Compound, Symmetry, Case, Functional, Result, experiment
La₂Ni₄P₃, I4̄m2, -, HSE, elastic constant C33 231.4 GPa; elastic constant C44 65.18 GPa; Poisson's ratio (Hill average) 0.283; longitudinal speed of sound in a polycrystal 5.725 km/s; transverse speed of sound in a polycrystal 3.148 km/s; elastic Debye temperature 412.9 K, -
LaAu₅, P6/mmm, fixed PuAu₅ cell, GGA-PBEsol, elastic constant C33 219.1 GPa; elastic constant C44 28.78 GPa; Poisson's ratio (Hill average) 0.380; longitudinal speed of sound in a polycrystal 3.561 km/s; transverse speed of sound in a polycrystal 1.569 km/s; elastic Debye temperature 194.0 K, -
K2ScH5, P4/mmm, on the lattice of K2AlH5, DFT-LDA, elastic constant C33 132.5 GPa; elastic constant C44 18.45 GPa; Poisson's ratio (Hill average) 0.305; longitudinal speed of sound in a polycrystal 5.665 km/s; transverse speed of sound in a polycrystal 3.002 km/s; elastic Debye temperature 412.6 K, -
Sr₇Bi₃O₂, I4/mmm, -, r²SCAN, elastic constant C33 32.01 GPa; elastic constant C44 25.08 GPa; Poisson's ratio (Hill average) 0.273; longitudinal speed of sound in a polycrystal 3.256 km/s; transverse speed of sound in a polycrystal 1.821 km/s; elastic Debye temperature 193.4 K, -
ScAlSi2, P-3m1, on the lattice of YAlSi2, r²SCAN, elastic constant C33 80.10 GPa; elastic constant C44 25.94 GPa; Poisson's ratio (Hill average) 0.271; longitudinal speed of sound in a polycrystal 6.006 km/s; transverse speed of sound in a polycrystal 3.367 km/s; elastic Debye temperature 413.4 K, -
CaHOBr, P63mc, -, optB88-vdW, elastic constant C33 64.96 GPa; elastic constant C44 16.55 GPa; Poisson's ratio (Hill average) 0.302; longitudinal speed of sound in a polycrystal 4.652 km/s; transverse speed of sound in a polycrystal 2.476 km/s; elastic Debye temperature 318.3 K, -
Nb2Ti2BiSb, I4mm, -, r²SCAN, elastic constant C33 214.8 GPa; elastic constant C44 16.35 GPa; Poisson's ratio (Hill average) 0.361, -
RbNiO₆I, P312, fixed KNiO₆I cell, GGA-PBEsol, elastic constant C33 80.09 GPa; elastic constant C44 25.20 GPa; Poisson's ratio (Hill average) 0.300; longitudinal speed of sound in a polycrystal 5.140 km/s; transverse speed of sound in a polycrystal 2.745 km/s; elastic Debye temperature 375.4 K, -
Mg4SSeTe2, P-4m2, -, GGA-PBEsol, elastic constant C33 49.69 GPa; elastic constant C44 18.87 GPa; Poisson's ratio (Hill average) 0.359; longitudinal speed of sound in a polycrystal 4.269 km/s; transverse speed of sound in a polycrystal 2.002 km/s; elastic Debye temperature 219.7 K, -
SiGe, P6₃mc, -, r²SCAN, elastic constant C33 196.6 GPa; elastic constant C44 53.84 GPa; Poisson's ratio (Hill average) 0.199; Vickers hardness (empirical estimate) 9.568 GPa; longitudinal speed of sound in a polycrystal 6.549 km/s; transverse speed of sound in a polycrystal 4.016 km/s, -
ScNi₂InN, P4/mmm, -, BEEF-vdW, elastic constant C33 315.2 GPa; elastic constant C44 34.23 GPa; Poisson's ratio (Hill average) 0.325; longitudinal speed of sound in a polycrystal 5.280 km/s; transverse speed of sound in a polycrystal 2.691 km/s; elastic Debye temperature 371.6 K, -
MgTiN₂, I4̄2d, -, r²SCAN, elastic constant C33 195.8 GPa; elastic constant C44 95.01 GPa; Poisson's ratio (Hill average) 0.314; longitudinal speed of sound in a polycrystal 8.478 km/s; transverse speed of sound in a polycrystal 4.418 km/s; elastic Debye temperature 634.5 K, -
Nb₈Re, I4/mmm, -, r²SCAN, elastic constant C33 276.6 GPa; elastic constant C44 14.53 GPa; Poisson's ratio (Hill average) 0.436; longitudinal speed of sound in a polycrystal 4.809 km/s; transverse speed of sound in a polycrystal 1.621 km/s; elastic Debye temperature 211.3 K, -
NbTaInC, P3̄m1, fixed NbVInC cell, r²SCAN, elastic constant C33 398.0 GPa; elastic constant C44 158.3 GPa; Poisson's ratio (Hill average) 0.276; longitudinal speed of sound in a polycrystal 6.057 km/s; transverse speed of sound in a polycrystal 3.370 km/s; elastic Debye temperature 456.8 K, -
scheelite CaWO₄, -, -, r²SCAN, elastic constant C33 135.6 GPa; elastic constant C44 34.13 GPa; Poisson's ratio (Hill average) 0.305; longitudinal speed of sound in a polycrystal 4.720 km/s; transverse speed of sound in a polycrystal 2.498 km/s; elastic Debye temperature 352.8 K, "C33 132.4 GPa (1.5 K, ultrasound velocities), C44 33.7 GPa (scheelite, single crystal, 298 K), Poisson's ratio 0.31 (tetragonal, 293 K, Hill average of measured adiabatic single-crystal elastic constants), longitudinal speed of sound 4.697 km/s (tetragonal, 293 K, Hill average of single-crystal elastic constants), transverse speed of sound 2.466 km/s (tetragonal, 293 K, Hill average of single-crystal elastic constants), Debye temperature 355 K"
Pb₅S₄Se, I4/m, -, GGA-PBEsol, elastic constant C33 147.3 GPa; elastic constant C44 18.92 GPa; Poisson's ratio (Hill average) 0.269; longitudinal speed of sound in a polycrystal 3.594 km/s; transverse speed of sound in a polycrystal 2.020 km/s; elastic Debye temperature 225.2 K, -
Mn₃Co, P6₃/mmc, at 2 GPa, GGA-PBEsol, elastic constant C33 626.4 GPa; elastic constant C44 168.6 GPa; Poisson's ratio (Hill average) 0.270; longitudinal speed of sound in a polycrystal 7.704 km/s; transverse speed of sound in a polycrystal 4.327 km/s; elastic Debye temperature 663.5 K, -
RbIF, I4/mmm, fixed CsIF cell, r²SCAN, elastic constant C33 42.07 GPa; elastic constant C44 2.15 GPa; Poisson's ratio (Hill average) 0.315; longitudinal speed of sound in a polycrystal 2.045 km/s; transverse speed of sound in a polycrystal 1.063 km/s; elastic Debye temperature 108.8 K, -
Ta₃MoW₂C₃, P3m1, -, GGA-PBEsol, elastic constant C33 535.2 GPa; elastic constant C44 155.0 GPa; Poisson's ratio (Hill average) 0.266; longitudinal speed of sound in a polycrystal 5.868 km/s; transverse speed of sound in a polycrystal 3.311 km/s; elastic Debye temperature 467.3 K, -
Ti₂N₂Se, P3̄m1, fixed Ti₂N₂S cell, r²SCAN, elastic constant C33 341.1 GPa; elastic constant C44 122.3 GPa; Poisson's ratio (Hill average) 0.306; longitudinal speed of sound in a polycrystal 7.806 km/s; transverse speed of sound in a polycrystal 4.125 km/s; elastic Debye temperature 597.9 K, -
TlPb2F5, I4/mmm, -, vdW-DF3-opt2, elastic constant C33 34.33 GPa; elastic constant C44 7.00 GPa; Poisson's ratio (Hill average) 0.307, -
TiCu₃Al₂, P6₃/mmc, -, GGA-PBEsol, elastic constant C33 234.0 GPa; elastic constant C44 56.86 GPa; Poisson's ratio (Hill average) 0.298; longitudinal speed of sound in a polycrystal 6.095 km/s; transverse speed of sound in a polycrystal 3.272 km/s; elastic Debye temperature 458.5 K, -
Au2Pt7, P-31m, on the lattice of Ru2Pt7, GGA-PBEsol, elastic constant C33 491.1 GPa; elastic constant C44 64.55 GPa; Poisson's ratio (Hill average) 0.394; longitudinal speed of sound in a polycrystal 4.486 km/s; transverse speed of sound in a polycrystal 1.874 km/s; elastic Debye temperature 257.9 K, -
KLi₂IrH₆, P3̄m1, -, SG4, elastic constant C33 75.69 GPa; elastic constant C44 1.61 GPa; Poisson's ratio (Hill average) 0.300, -
Zr5SSe9, P3m1, -, rVV10, elastic constant C33 44.14 GPa; elastic constant C44 11.12 GPa; Poisson's ratio (Hill average) 0.239, -
TaTi₄W₅, P4/mmm, -, GGA-PBEsol, elastic constant C33 280.8 GPa; elastic constant C44 49.22 GPa; Poisson's ratio (Hill average) 0.391; longitudinal speed of sound in a polycrystal 4.537 km/s; transverse speed of sound in a polycrystal 1.922 km/s; elastic Debye temperature 258.2 K, -
Ti₂Ge, I4/mcm, -, HSE, elastic constant C33 302.6 GPa; elastic constant C44 96.82 GPa; Poisson's ratio (Hill average) 0.232; longitudinal speed of sound in a polycrystal 6.861 km/s; transverse speed of sound in a polycrystal 4.052 km/s; elastic Debye temperature 530.8 K, -
Cd₂InVAs₄, I4̄, -, GGA-PBEsol, elastic constant C33 69.87 GPa; elastic constant C44 12.33 GPa; Poisson's ratio (Hill average) 0.406; longitudinal speed of sound in a polycrystal 3.696 km/s; transverse speed of sound in a polycrystal 1.469 km/s; elastic Debye temperature 167.7 K, -
PdNiSi, P4/nmm, -, r²SCAN, elastic constant C33 363.1 GPa; elastic constant C44 86.52 GPa; Poisson's ratio (Hill average) 0.327; longitudinal speed of sound in a polycrystal 6.007 km/s; transverse speed of sound in a polycrystal 3.049 km/s; elastic Debye temperature 437.4 K, -
Ca₂YO₃, P3̄m1, -, HSE, elastic constant C33 242.0 GPa; elastic constant C44 92.83 GPa; Poisson's ratio (Hill average) 0.224; longitudinal speed of sound in a polycrystal 7.502 km/s; transverse speed of sound in a polycrystal 4.477 km/s; elastic Debye temperature 616.6 K, -
PbTe₂, I4/mcm, -, DFT-LDA, elastic constant C33 56.63 GPa; elastic constant C44 21.79 GPa; Poisson's ratio (Hill average) 0.339; longitudinal speed of sound in a polycrystal 2.989 km/s; transverse speed of sound in a polycrystal 1.474 km/s; elastic Debye temperature 155.4 K, -
IrAgNi2Al4, R-3m, -, r²SCAN, elastic constant C33 289.8 GPa; elastic constant C44 58.82 GPa; Poisson's ratio (Hill average) 0.326; longitudinal speed of sound in a polycrystal 5.629 km/s; transverse speed of sound in a polycrystal 2.859 km/s; elastic Debye temperature 403.0 K, -